compound & symmetry & method & mean atomic volume [Å³ per atom] & measured \\
\hline
K1 Mg4 Sb3 & P4/mmm & r2SCAN+rVV10 & 30.1 & - \\
Li5Cu3Ni2O10 & P-1 & r2SCAN+U & 8.4 & - \\
H5 Mg1 Rb3 & I4/mcm & r2SCAN & 21.2 & H5 Mg1 Rb3 (P4/ncc): volume = 22.23 Å³/atom (diffraction) \\
Au3 Bi2 Mg8 & Cmmm & r2SCAN & 23.0 & - \\
As1 Bi2 Rb3 & C2/c & r2SCAN+rVV10 & 41.3 & - \\
SrMnZnP & P4/nmm & r2SCAN+rVV10 & 21.8 & - \\
La2 P3 Pd6 & P$\bar{6}$2m & r2SCAN & 18.1 & - \\
B2 Ca1 Se6 & Cmce & r2SCAN+rVV10 & 23.4 & - \\
Bi2 Se4 Zn1 & C2/m & r2SCAN+rVV10 & 26.1 & - \\
Al10 Ru2 Y1 & Cmcm & r2SCAN & 16.1 & - \\
Rh2PtSn4 & R-3m & r2SCAN & 20.4 & - \\
Ga7 Pd12 Sr2 & P$\bar{6}$ & r2SCAN & 17.0 & - \\
Eu2FeVO6 & P21/c & r2SCAN+U & 11.6 & - \\
Ba2Mg6In & C2/m & r2SCAN & 30.4 & - \\
L12 Mg$_{3}$In & - & r2SCAN & 22.2 & - \\
O7 Pb2 Rb2 Si2 & P$\bar{3}$m1 & r2SCAN & 17.2 & - \\
Al1 Mg2 Ni3 & P6$_{3}$/mmc & r2SCAN & 13.5 & - \\
NbNiAuAl & P4mm & r2SCAN & 14.8 & - \\
Cl6 Na2 Np1 Rb1 & R3 & r2SCAN+rVV10 & 28.8 & - \\
ordered CaZr$_{0.25}$Ti$_{0.75}$GeO$_{5}$ & P$\bar{1}$ & r2SCAN & 12.3 & - \\
triclinic KGdMo$_{2}$O$_{8}$ & - & r2SCAN & 14.4 & KGdMo2O8 (Pbcn): volume = 15.51 Å³/atom (293 K, diffraction) \\
Ag2 Al1 Mg8 & Imm2 & r2SCAN & 20.6 & - \\
LaAuSn2 & P21/m & r2SCAN & 26.7 & - \\
K2AcNb2O7 & I4/mmm & r2SCAN & 14.8 & - \\
Al1 Co1 La4 & P2$_{1}$/m & r2SCAN & 28.8 & - \\
B4 Co5 La2 & Fmmm & r2SCAN & 12.0 & - \\
Au1 La4 Rh1 & P4/mcc & r2SCAN & 29.6 & - \\
Na2RhF5 & Cmcm & r2SCAN & 15.1 & - \\
HfNiRhZn & I-4m2 & r2SCAN & 14.4 & - \\
ScV2Ga4 & I4/mmm & r2SCAN & 15.7 & - \\
MoRh4Zn3 & P4/mmm & r2SCAN & 13.7 & - \\
C12H10Li2N4O10 & P21/m & r2SCAN+rVV10 & 9.0 & volume = 9.64 Å³/atom (293 K, diffraction) \\